Computed values

crystal	space group	method	volume [Å³/atom]	experimental value
ceria (CeO$_{2}$)	Fm$\bar{3}$m, cubic	HSE	13.1	volume = 13.18 Å³/atom (298 K, diffraction)